DFT results

Calculations on neutral V$_{\mathrm{Mo}}$ in Sc$_2$MoCr (space group P4mm) (relative to the pure elements, supercell of 32 atoms) with HSE06 hybrid DFT (remark: doubtful: it includes the strain energy of another functional's geometry) yield a formation energy of 2.89 eV.
Calculations on the (11$\bar{2}$0) surface of Ga$_2$Al$_3$PAs$_4$ (space group R3m) (film 8.0 angstroms in thickness) with HISS yield a calculated smallest direct gap of 2.436 eV.
Calculations on Pt$_5$PdTe$_{12}$ (space group C2/m) with optB88-vdW yield a density of states within about 0.4 eV of the Fermi level of 0.394 states/eV per atom.
With DFT (PBEsol), we obtain for CsKAgSb (space group Ama2) an elastic Debye temperature of 119.9 K.
When Au (fcc, Fm-3m) is measured, the work function is 5.37 eV ((110) face). With r2SCAN meta-GGA, we obtain for the (110) surface of Au (space group C2/m) (9.9 Å film) (remark: doubtful) a work function of 5.27 eV.
With r2SCAN+rVV10, we obtain for Cu substituting for Ge in Y2GeO5 (space group C2/c) (1 in 4) a substitution energy of 6.26 eV.
Calculations on Al$_{\mathrm{Zn}}$ in Cu$_2$ZnSiSSe$_3$ (space group Cm) (site fraction 1/4) with r2SCAN meta-GGA yield a calculated widest gap near the Fermi level of 0.791 eV and a calculated gap between filled and empty levels of 0.000 eV.
With r2SCAN+SOC, we obtain for Zr$_2$N (space group P$\bar{3}$m1) a calculated band gap of 0.00 eV.
Calculations on Pd substituting for Ag in Ag2NiGaF8 (space group Cmmm) (1 in 4) with PBEsol+DMFT yield a largest lasting moment of a d shell in the paramagnet of 1.929 μB and a largest instantaneous moment of a d shell of 1.947 μB.
With DFT-LDA, we obtain for neutral V$_{\mathrm{Ga}}$ (site 2 of 7) in Ga$_7$PAs$_6$ (space group Cm) (periodic cell with 28 atoms) a calculated widest gap near the Fermi level of 0.418 eV and a calculated gap between filled and empty levels of 0.000 eV.
With r2SCAN+SOC, we obtain for neutral Ge$_{\mathrm{Sn}}$ (site 1 of 2) in SnSi$_2$Ge$_3$ (space group Pmm2) (relative to the pure elements, supercell of 24 atoms) a formation energy of -0.28 eV.
With DFT (PBEsol), we obtain for a neutral P vacancy (site 2 of 3) in In6AlP3As4 (space group Cm) (42-atom cell) a density of states within about 0.4 eV of the Fermi level of 0.409 states/eV per atom.